HSE06 run on TeOBr2I2 [C2/m] (remark: doubtful: it includes the strain energy of another functional's geometry) finished: energy of formation = -0.2 eV per atom
vdW-DF3-opt1 run on ScRhTe [F-43m] finished: energy of formation = -1.1 eV per atom
PET-OMAD-S (machine-learned potential) run on tetragonal AuCu2Zn [I4/mmm] finished: energy of formation = -0.1 eV per atom
PET-MAD-S 1.6 (machine-learned potential) run on orthorhombic LaAg3In2 [Cmmm] finished: energy of formation = -0.3 eV per atom
r2SCAN run on triclinic Ca2As3PN8 [P1] finished: energy of formation = -0.3 eV per atom
PET-OMat-S (machine-learned potential) run on trigonal GaSc2In3N6 [P3m1] finished: energy of formation = -0.5 eV per atom
r2SCAN run on tetragonal Ti2MoNbC4 [P4mm] finished: energy of formation = -0.7 eV per atom
r2SCAN run on GaSb (gallium(III) antimonide) finished: energy of formation = -0.2 eV per atom [lab value: formation enthalpy = -41.9 kJ/mol]
SevenNet-l3i5 (machine-learned potential) run on triclinic MgBeCu2F8 [P-1] finished: energy of formation = -2.4 eV per atom
PBEsol run on Ca2Mn4PbGe3 [Amm2] finished: energy of formation = -0.2 eV per atom
SevenNet-0 (machine-learned potential) run on cubic CuGaC4N4 [P-43m] finished: energy of formation = 0.3 eV per atom
PET-OMAD-S (machine-learned potential) run on monoclinic ordered Cd0.5Zn0.5Se0.75Te0.25 [Pm] finished: energy of formation = -0.5 eV per atom
vdW-DF3-opt1 run on tetragonal Pt8Ag [I4/mmm] finished: energy of formation = 0.0 eV per atom
LDA run on Cs2TeI6 [Fm-3m] (remark: doubtful: it includes the strain energy of another functional's geometry) finished: energy of formation = -1.2 eV per atom
r²SCAN+rVV10 run on Mg4ZnS2Te3 [R3m] finished: energy of formation = -1.1 eV per atom
PBEsol run on hexagonal Sc2Cd [P6_3/mmc] finished: energy of formation = -0.2 eV per atom
optB88-vdW run on orthorhombic ordered In0.2Al0.8Sb0.2As0.8 [Imm2] finished: energy of formation = -0.5 eV per atom
PBEsol run on rhombohedral SrCaNCl [R3m] finished: energy of formation = -1.6 eV per atom
LDA run on orthorhombic ordered BaCdZn0.5Hg0.5Cu2 [C222] (remark: doubtful: it includes the strain energy of another functional's geometry) finished: energy of formation = -0.1 eV per atom
MS0 run on tetragonal CuInSiTe4 [I-4] finished: energy of formation = -0.2 eV per atom
PBEsol run on Cu2Pt [Fd-3m] finished: energy of formation = 0.0 eV per atom
LDA run on rhombohedral ordered W0.5Mo0.5S2 [R3m] finished: energy of formation = -1.1 eV per atom
r²SCAN+D3(BJ)-ATM run on orthorhombic LaLu3S4F4 [Imm2] finished: energy of formation = -3.3 eV per atom
PBEsol run on In5N2As3 [Imm2] finished: energy of formation = 0.0 eV per atom
LDA run on hexagonal PtCuAl2 [P-6m2] finished: energy of formation = -0.4 eV per atom
PET-OMat-S+D3(BJ) (machine-learned potential) run on triclinic YVS4 [P-1] finished: energy of formation = -1.3 eV per atom
optB86b-vdW run on CaCoCu2O4 [P4/mmm] (remark: doubtful: it includes the strain energy of another functional's geometry) finished: energy of formation = -1.3 eV per atom
r2SCAN run on orthorhombic ZrSiC2 [Pmn2_1] finished: energy of formation = -0.3 eV per atom
r²SCAN+D4 run on Bi3SbTe6 [Pm] finished: energy of formation = -0.2 eV per atom
r2SCAN run on monoclinic Ag2PbCl4 [C2/m] finished: energy of formation = -0.9 eV per atom
PBEsol+D3(BJ) run on Cu2Si2S3O3 [Pmm2] (remark: doubtful: it includes the strain energy of another functional's geometry) finished: energy of formation = -1.0 eV per atom
r2SCAN run on trigonal MgTlO6Cl [P312] finished: energy of formation = -0.4 eV per atom